First-principles data

GaS, two-dimensional crystal / MS2 / hole conductivity effective mass (directional harmonic mean): 3.630 m0
KAlTi2O6 (space group Pmm2) / r2SCAN (remark: doubtful) / effective mass of electrons: 2.98 m0
CdHgSeTe (space group Pmm2), -3% biaxial strain in (001), no Poisson relaxation / PBE / ΔE vs. the undeformed cell: 17.50 meV per atom / mean in-plane stress σ∥ (positive = tensile): -2.921 GPa
TaWSe4 (space group P-6m2) / vdW-DF-cx / theoretical bandgap energy: 0.00 eV
GeGaSbTe4, two-dimensional crystal / PBEsol / average nearest-neighbour interatomic distance: 2.861 angstrom / thickness excluding van der Waals radii: 10.54 angstrom / lattice parameter a: 4.100 angstrom / mean distance d_avg of the 6 nearest atoms from the Ga site: 2.877 angstrom
Nb3Zr2N5 (space group R-3m) / WC / electronic density of states near the Fermi level (within about 0.2 eV): 0.415 states/eV per atom
GaAl5As6 (space group Pmm2) / GLLB-SC / hole conductivity effective mass (directional harmonic mean): 0.250 m0
rutile GeO2, uniaxial [001] strain of -0.75% / HSE06@PBE / theoretical bandgap energy: 3.51 eV [experiment: unstrained GeO2 (rutile, P42/mnm): band gap = 4.68 eV (10 K, optical absorption)]
AlVGe2 (space group R3m), at 10 GPa / LDA (remark: doubtful) / electronic density of states near the Fermi level (within about 0.2 eV): 0.660 states/eV per atom
Cu2RhPt (space group P3m1) / PBEsol / cell volume per atom: 13.2 A^3/atom
Sb2Te3, two-dimensional crystal / PBE+D3(BJ) / VBM depth below vacuum: 4.77 eV
alpha2-Ti3Ga / PBEsol / lattice parameter a: 5.620 angstrom / unit-cell edge length c: 4.595 angstrom / density: 5.636 g/cm^3 / average nearest-neighbour interatomic distance: 2.760 angstrom / shortest Ga–neighbor distance in the first coordination shell: 2.792 angstrom / first-shell Ga bond distance (max.): 2.810 angstrom [experiment: a = 5.741 Å (D0_19 (Ni3Sn type))]
BaPbZr2O6 (space group P4/mmm) / PBEsol / density: 7.201 g/cm^3 / average nearest-neighbour interatomic distance: 2.245 angstrom / lattice parameter a: 4.158 angstrom / unit-cell edge length c: 8.310 angstrom / mean distance d_avg of the 6 nearest atoms from the Zr site: 2.078 angstrom
AgCdCrF6 (space group P-31c) / r2SCAN / theoretical gap between occupied and unoccupied bands at the sampled k-points (may overestimate the band gap, reported as 0 below 0.1 eV): 2.23 eV
TaNb2B2 (space group P4/mbm), (001)-plane biaxial strain: +3% / PBE / electronic density of states near the Fermi level (within about 0.2 eV): 0.326 states/eV per atom / ΔE vs. the undeformed cell: 35.66 meV per atom / mean in-plane stress σ∥ (positive = tensile): 14.27 GPa
GeSi11 (space group Cm) / MACE-MPA-0 (machine-learned potential) / G_VRH: 52.11 GPa / polycrystalline Young's modulus (Hill): 129.8 GPa / Poisson's ratio νH in the Hill approximation: 0.245 / Vickers hardness (empirical model): 7.869 GPa / longitudinal acoustic velocity (polycrystalline average): 7.793 km s⁻¹ / polycrystalline transverse sound velocity: 4.529 km s⁻¹